{"compound": "SnS2", "space_group": "P63/mmc", "experiment": "SnS2 (P-3m1): band gap 2.34 eV (indirect absorption edge at 5-300 K)", "method": "HSE06+D3(BJ)", "calculated band gap [eV]": 1.0}
{"compound": "PtN2", "space_group": "Pa-3", "system": "+1.6% biaxial strain in the (001) plane, other dimensions held", "method": "HSE06", "calculated band gap [eV]": 2.3}
{"compound": "Fe2Mn3Pd4", "space_group": "C2/m", "method": "PBEsol+DMFT", "remark": "not the ground state", "calculated band gap [eV]": 0.0}
{"compound": "CAl4Cl6O", "space_group": "R3m", "system": "at 2 GPa", "method": "rVV10", "calculated band gap [eV]": 2.3}
{"compound": "ordered Sc3Te0.5Se0.5", "space_group": "Amm2", "system": "+2% equibiaxial strain in (001)", "method": "HSE06", "calculated band gap [eV]": 0.0}
{"compound": "chalcopyrite AgGaTe2", "system": "+1% equibiaxial strain in (001)", "experiment": "unstrained AgGaTe2 (chalcopyrite, I-42d): band gap 1.31 eV (300 K, direct)", "method": "PBEsol", "calculated band gap [eV]": 0.2}
{"compound": "K2HgSiTe4", "space_group": "P4/nbm", "system": "ordered P-42m structure with 100% unlike-atom pairs", "method": "HSE12", "calculated band gap [eV]": 1.7}
{"compound": "Pb2SSe", "space_group": "R3m", "experiment": "PbS0.5Se0.5 (alloy, Fm-3m): band gap 0.33 eV (300 K)", "method": "HISS+SOC", "calculated band gap [eV]": 0.9}
{"compound": "FeTe", "space_group": "P63/mmc", "method": "r2SCAN", "calculated band gap [eV]": 0.0}
{"compound": "Sb3Ga3N5As", "space_group": "P3m1", "system": "+1% equibiaxial strain in (0001)", "method": "HSE06+D3(BJ)", "calculated band gap [eV]": 0.0}
{"compound": "Pr2ZrO2", "space_group": "I4/mmm", "method": "HSE06", "remark": "doubtful: it relaxed to a cell whose proportions differ from the given one's by over 8%", "calculated band gap [eV]": 0.0}
{"compound": "Lu3Cu3SeS5", "space_group": "P31m", "system": "+1.5% shear strain between [1-100] and [11-20]", "method": "HSE06", "calculated band gap [eV]": 2.5}
{"compound": "Rb2TeBr2Cl2I2", "space_group": "C2/m", "system": "-4.5% uniaxial strain along [010], other dimensions held", "method": "GW (G0W0@PBEsol)", "calculated band gap [eV]": 3.1}
{"compound": "Ca2PtNiO6", "space_group": "R-3", "method": "OFR2", "calculated band gap [eV]": 0.2}
{"compound": "VPt2Al4", "space_group": "R-3m", "system": "uniaxially strained by +3% along [1-100]", "method": "HSE06", "remark": "not the ground state", "calculated band gap [eV]": 0.0}
{"compound": "LaPdCuZn", "space_group": "R3m", "system": "-1% equibiaxial strain in (0001)", "method": "PBEsol", "calculated band gap [eV]": 0.0}
{"compound": "Pd3Au3In2", "space_group": "Pmmm", "system": "uniaxially strained by -0.5% along [001]", "method": "TASK", "calculated band gap [eV]": 0.0}
{"compound": "K2NiF4-type Ca2GeO4", "space_group": "I4/mmm", "system": "+0.75% equibiaxial strain in (001)", "method": "TASK", "calculated band gap [eV]": 4.9}
{"compound": "Ni7Ge3Si", "space_group": "P-6m2", "method": "HSE06", "calculated band gap [eV]": 0.0}
{"compound": "CuZrF6", "space_group": "R-3", "method": "r2SCAN+D3(BJ)", "calculated band gap [eV]": 0.0}
{"compound": "Co2PtAl3", "space_group": "P3m1", "method": "PBEsol", "calculated band gap [eV]": 0.0}
{"compound": "CaTiH6", "space_group": "R-3m", "method": "HSE06", "calculated band gap [eV]": 1.1}
{"compound": "Ba2CoNbO6", "space_group": "Fm-3m", "method": "HSE06", "remark": "doubtful: two programs disagree under PBEsol", "calculated band gap [eV]": 3.3}
{"compound": "PtAu", "space_group": "Pm-3m", "experiment": "Au0.5Pt0.5 (alloy): band gap 0 eV (metallic, no gap)", "method": "WC+SOC", "calculated band gap [eV]": 0.0}